DFT results

rhombohedral Cl6RbRu in R-3m, #166 by HSE06 hybrid DFT → lattice constant a 9.982 Å, lattice constant c 8.503 Å
tetragonal Ir2Ti2Y(100) slab in I4/mmm, #139, d_slab = 4.2 Å by HSE06 hybrid DFT (remark: doubtful: it includes the strain energy of another functional's geometry) → surface energy 1.82 J/m2
Ag3AuSn4Sb4 in Pc by DFT (PBEsol) → mean distance from Au to its 6 nearest neighbours 2.864 Å, mean distance from Ag to its 6 nearest neighbours 2.894 Å
L10 titanium aluminide, Zr on the Ti site, substitution level 1/16 by HSE06 hybrid DFT → density of states within about 0.4 eV of the Fermi level 0.604 states/eV per atom
tetragonal Ba2S in P4/nmm, #129, P on the S site, substitution level 1/8 by r2SCAN+SOC → density of states within about 0.4 eV of the Fermi level 0.719 states/eV per atom
LaPt2Ge in Pnma by HSE06 hybrid DFT → calculated band gap 0.00 eV
orthorhombic La3Ni2Si3 in Cmcm, #63 by DFT (PBEsol) → elastic Debye temperature 294.4 K
monoclinic B2Ba2CoO6(100) slab in C2/m, #12, d_slab = 12.5 Å by TASK (remark: not the ground state) → electron affinity 1.35 eV
Zn4S3Se in R3m, Cu substituting for Zn (site 3 of 4), 1 in 16 by r2SCAN meta-GGA (remark: doubtful: the moment doesn't fit the electron count, so bands are partly filled on this k-mesh) → net spin moment of the cell 0.620 μB, largest spin moment on one atom 0.309 μB
B1 lead(II) sulfide(110) slab, d_slab = 12.5 Å by MACE-MPA-0 (machine-learned potential) → surface energy 0.24 J/m2
monoclinic ordered WSe0.5Te1.5 in Pm, #6, freestanding sheet, 4-layer by r2SCAN+D3(BJ) (remark: doubtful) → work function 4.44 eV
orthorhombic BaO8Si2U in Cmcm, #63, neutral vacancy on the O sublattice (site 3 of 5), 24 atoms/cell by r2SCAN meta-GGA → net spin moment of the cell 2 μB
monoclinic Br6CaPb2 in C2/m, #12 by rVV10 → hole mass (harmonic mean over directions) 1.786 m_e, shear modulus (Hill average) 8.28 GPa, Young's modulus (Hill average) 21.95 GPa, Poisson's ratio (Hill average) 0.325
tetragonal FePt2(001) slab in I4_1/amd, #141, d_slab = 11.5 Å by r2SCAN meta-GGA → mean distance to the nearest neighbour 2.708 Å, distance between the film's outermost nuclei 9.682 Å, shortest distance between two atoms 2.692 Å
hexagonal C2GeNb4Sb in P-6m2, #187 by DFT (PBEsol) → energy of formation -0.56 eV/atom
Sn2GeSi in I-42d, (110) surface, 4.3 Å film, hydrogen-capped by HISS → calculated band gap 2.67 eV
rhombohedral silver aluminium selenide (AgAlSe2) in R-3m, #166 by TASK → calculated band gap 2.16 eV; vs measured: AgAlSe2 (I-42d): band gap = 2.7 eV (powder, diffuse reflectance)
orthorhombic ordered Hf0.5Zr0.5Zn2 in Immm, #71 by PET-OMAD-S (machine-learned potential) (remark: without LO-TO splitting) → top optical phonon 239 cm-1
Fe10Si in C2/m, (100) surface, 9.9 Å film by DFT (PBEsol) → net moment 2.11 μB/atom
tetragonal C3HfTaV(100) slab in I4mm, #107, d_slab = 6.3 Å by HISS+SOC → calculated band gap 0.00 eV
orthorhombic Au3CuLa2 in Pmm2, #25, Cd on the Au site (next to 3 Au), substitution level 1/12 by WC (remark: doubtful: it includes the strain energy of another functional's geometry) → substitution energy 0.62 eV
cubic Hf3OZr in Pm-3m, #221 by r2SCAN meta-GGA → volume 18.2 Å³/atom
tetragonal CaFeSn3(100) slab in I4mm, #107, d_slab = 4.7 Å by DFT (PBEsol) → net moment 0.41 μB/atom
YMnGeO5 in P-1, Sb substituting for Ge, 1 in 4 by r2SCAN meta-GGA → net spin moment of the cell 1 μB, largest spin moment on one atom 4.230 μB